LDA predicts that RbSrLaWO6 (F-43m, cubic) has a formation energy of -2.94 eV/atom. When VIr3 (Pm-3m) is measured, the volume is 13.83 Å³/atom (diffraction). PBEsol gives VIr3 (I4/mmm, tetragonal) a volume of 13.7 Å³/atom. PBE predicts that Sc2Ni2Al (P4/mbm, tetragonal) has a lattice constant a of 6.944 Å and a lattice constant c of 3.353 Å. GW (G0W0 from PBE) gives ordered Si0.5Ge0.5 (P3m1, trigonal) a calculated smallest direct gap of 1.083 eV. LDA gives Ga4PAsSb2 (I-4) a calculated smallest direct gap of 0.558 eV. MS2 predicts that a sheet of TaS2 (-1.5% biaxial strain in its plane) has a work function of 6.01 eV. PBE+D3(BJ) gives Pt3SSe5 (R3, rhombohedral) (+1.5% biaxial strain in the (0001) plane) a volume of 19.6 Å³/atom. PBE gives Sm2Co3Al9 (Cmcm) a volume of 16.2 Å³/atom. PBEsol predicts that ordered PbZr0.5Ti0.5O3 (P4mm, tetragonal) (+0.75% uniaxial strain along [110]) has a calculated band gap of 2.35 eV. PBEsol predicts that LaPt2Si (R-3m, rhombohedral) has a volume of 19.8 Å³/atom. In experiments on unstrained CuTaS3 (Pnma), the volume is 19.80 Å³/atom (diffraction). SevenNet-0 (machine-learned potential) gives CuTaS3 (Pnma, orthorhombic) (-2% biaxial strain in the (001) plane) a volume of 19.9 Å³/atom. Measurements on TiN (Fm-3m) find a volume of 9.49 Å³/atom (diffraction). PBE predicts that rock salt TiN has a volume of 9.6 Å³/atom. Experimentally, SnO (P4/nmm) at ambient pressure has a volume of 17.46 Å³/atom (diffraction). rVV10 predicts that SnO (Pmn21) (at 2 GPa) has a volume of 18.1 Å³/atom. r²SCAN gives a 2D form of InSe (+2% biaxial strain in its plane) an electron affinity of 3.70 eV. PBEsol predicts that Sc2CS (R3m, rhombohedral) has a volume of 19.4 Å³/atom. Experiment gives unstrained GaS (P63/mmc) a volume of 21.57 Å³/atom (diffraction). r2SCAN+rVV10 predicts that GaS (R-3m, rhombohedral) (+2.4% biaxial strain in the (0001) plane) has a volume of 22.3 Å³/atom.